Simulation summary

compound	symmetry	system	method	calculated minimum direct band gap [eV]	lab value
BaAgBiTe3	P21/m	on the lattice of BaAgBiSe3	DFT-PBEsol	0.935	-
AgInSe₂	P2/m	-	hybrid DFT (HSE06)	0.877	AgInSe2 (I-42d): band gap 1.19 eV (optical transmission edge)